Computed values

InB₂N₃, 2D sheet, uniaxial ΔL/L_0 = +1.5% along the in-plane direction orthogonal to a shortest lattice vector | PET-OMAD-S (machine-learned potential) | E_strained − E_unstrained: 4.243 meV per atom | uniaxial stress as force per unit width (positive for tension): 2.566 N/m
Ta2Nb2Mo2C3 in C2/m, -1.5% biaxial strain in the (001) plane | GGA-PBEsol | average volume per atom: 12.9 Å^3/atom
monoclinic HfO2 in P21/c, -0.75% biaxial strain in the (001) plane | vdW-DF-cx | calculated E_g (direct): 4.106 eV; vs observed: unstrained HfO2 (monoclinic, P21/c): smallest direct gap = 5.61 eV (powder, 300 K, diffuse reflectance)
TaNbC₂ in P6̄m2, No. 187, ε_biax = +2.4% in the (112̄0) plane | GGA-PBEsol | density of states within about 0.2 eV of the Fermi energy: 0.874 states/eV per atom | Fermi velocity averaged over the Fermi surface: 3.249 10⁵ m/s
Fe2Co2Ni in R3m, -4.5% biaxial strain in the (0001) plane | BLYP | density of states within about 0.2 eV of the Fermi energy: 1.170 states/eV per atom | DOS spin polarization near E_F: -20.23 % | maximum site-projected spin moment: 2.017 μB
Sc₂YAl₂N₅ in R3̄m, No. 166 | PET-MAD-S 1.6+D3(BJ) (machine-learned potential) | average volume per atom: 10.6 Å^3/atom
Cd₂Mn₃O₈ in C2/m, No. 12, ε_biax = +1.5% in the (010) plane | DFT-LDA | average volume per atom: 10.9 Å^3/atom; vs observed: unstrained Cd2Mn3O8 (C2/m): volume = 11.22 Å³/atom (diffraction)
hexagonal nickel monoantimonide, uniaxially strained by +1% along [0001] | LAK | density of states within about 0.2 eV of the Fermi energy: 0.453 states/eV per atom | Fermi velocity averaged over the Fermi surface: 6.572 10⁵ m/s | E_strained − E_unstrained: 0.802 meV per atom | σ (uniaxial, tension positive): 1.566 GPa